{"compound": "V3Ga2N", "space_group": "No. 213", "method": "DFT-r2SCAN", "bulk modulus K [GPa]": 215}
{"compound": "NaSn2Sb2", "space_group": "No. 166", "method": "r2SCAN+rVV10", "decomposition energy ΔE_d (compound minus competing phases) [meV atom⁻¹]": -6, "total density of states (TDOS) at E_F [per eV per atom]": 0.42}
{"compound": "TlUO3", "space_group": "Pm-3m", "method": "DFT-r2SCAN", "modulus of elasticity in shear [GPa]": 64, "Young's modulus [GPa]": 169}
{"compound": "HfW2O8", "space_group": "No. 15", "method": "DFT-HSE06", "calculated smallest direct gap [eV]": 4.80}
{"compound": "LaAl2N3", "space_group": "Cmc21", "method": "DFT-HSE06", "V/N [Å³/atom]": 13.1}
{"compound": "Rb2Si4O9", "space_group": "No. 176", "method": "G0W0 from r2SCAN, before the exciton", "calculated E_g (G0W0, no excitonic correction) [eV]": 8.28}
{"compound": "OsRh31Ge16", "space_group": "No. 6", "method": "DFT-r2SCAN", "calculated energy gap [eV]": 0.00}
{"compound": "GaAl3O6", "space_group": "R-3", "method": "DFT-HSE06", "magnetization M [μB per atom]": 0.00}
{"compound": "SrCaSiO4", "space_group": "P21/c", "measured": "SrCaSiO4 (Pna21): volume = 13.21 Å³/atom (diffraction)", "method": "DFT-r2SCAN", "V/N [Å³/atom]": 13.3}
{"compound": "B7C2N7", "space_group": "No. 8", "method": "DFT-r2SCAN", "bulk modulus K [GPa]": 131}
{"compound": "Ca2NiSi3", "space_group": "No. 191", "method": "DFT-r2SCAN", "V/N [Å³/atom]": 19.7}
{"compound": "CuSb", "space_group": "No. 194", "system": "(11-22)-oriented surface", "method": "DFT-PBEsol", "electron work function [eV]": 4.48}
{"compound": "CdBe31Te32", "space_group": "P-43m", "method": "DFT-HSE06", "ρ [g/cm3]": 5.12, "decomposition energy ΔE_d (compound minus competing phases) [meV atom⁻¹]": 10}
{"compound": "Sn(SO4)F2", "space_group": "P21/c", "system": "(103) surface", "method": "DFT-r2SCAN", "semilocal ionisation potential IP = E_vac − E_V [eV]": 9.28, "χ (semilocal DFT) [eV]": 5.78}
{"compound": "K2NaAu", "space_group": "Cmcm", "method": "r2SCAN+rVV10", "ρ [g/cm3]": 3.12, "decomposition energy ΔE_d (compound minus competing phases) [meV atom⁻¹]": 47, "cohesive energy (E_coh) [eV per atom]": 1.81, "total density of states (TDOS) at E_F [per eV per atom]": 0.32}
{"compound": "LaPaC2", "space_group": "No. 166", "system": "(10-14)-oriented surface", "method": "r2SCAN+rVV10", "electron work function [eV]": 2.75}
{"compound": "HgCdZn2Te4", "space_group": "No. 82", "method": "G0W0 with spin-orbit coupling", "calculated energy gap [eV]": 1.30}
{"compound": "LaAg8Al7O16", "space_group": "No. 166", "method": "DFT-r2SCAN", "ρ [g/cm3]": 6.27, "decomposition energy ΔE_d (compound minus competing phases) [meV atom⁻¹]": 163, "cohesive energy (E_coh) [eV per atom]": 5.10}
{"compound": "Sr6ZrO8", "space_group": "No. 225", "system": "(111)-oriented surface", "method": "DFT-r2SCAN", "remark": "on (111), C next to Sr, H to O and Sr", "E_a(CH4* dissociation, r2SCAN) [eV]": 0.42, "DFT-r2SCAN transition-state energy for bond cleavage in CH4 [eV]": 0.13}
{"compound": "LaBiOS2", "space_group": "P4/nmm", "system": "neutral S vacancy, S-rich", "method": "r2SCAN+rVV10", "formation energy E_f [eV]": 1.73}
{"compound": "HoErWB6", "space_group": "No. 183", "method": "r2SCAN+rVV10", "formation energy [eV per atom]": -0.63}
{"compound": "Ta3SnC2", "space_group": "No. 194", "method": "DFT-r2SCAN", "formation energy [eV per atom]": -0.47}
{"compound": "CaMg15O16", "space_group": "No. 65", "method": "DFT-HSE06", "ρ [g/cm3]": 3.58, "decomposition energy ΔE_d (compound minus competing phases) [meV atom⁻¹]": 32}
{"compound": "PdAu6In", "space_group": "No. 139", "system": "(112)-oriented surface", "method": "DFT-r2SCAN", "electron work function [eV]": 4.90}
{"compound": "NdSI", "space_group": "P4/nmm", "method": "r2SCAN+rVV10", "formation energy [eV per atom]": -2.04}
{"compound": "Au2SiO3", "space_group": "No. 15", "method": "an optimally tuned hybrid (PBE-based)", "tuned fraction of short-range exact exchange [%]": 35.9, "spatial spread of the Wannier orbital on which the hybrid functional is tuned [Å²]": 1.25}
{"compound": "Cu2Ga", "space_group": "No. 189", "method": "DFT-r2SCAN", "modulus of elasticity in shear [GPa]": 51, "Young's modulus [GPa]": 136}
{"compound": "RbTh2(AsO4)3", "space_group": "No. 15", "method": "DFT-PBEsol", "ρ [g/cm3]": 6.09}
{"compound": "Na8Al6HSi6O26F", "space_group": "P1", "system": "(11-1) surface", "method": "DFT-r2SCAN", "remark": "may be polar", "surface energy σ [J/m2]": 1.11}
{"compound": "WRe2N", "space_group": "No. 156", "method": "DFT-r2SCAN", "magnetization M [μB per atom]": 0.00}
{"compound": "Mg2HfTiN4", "space_group": "No. 15", "system": "(20-1)-oriented surface", "method": "the study of adsorption in HSE06+D4 (starting from r2SCAN+rVV10's structures)", "E_ads of CO (HSE06+D4) [eV]": -0.93}
{"compound": "ScMnCo", "space_group": "No. 91", "method": "DFT-r2SCAN", "average vacancy-set energy [eV]": 2.23}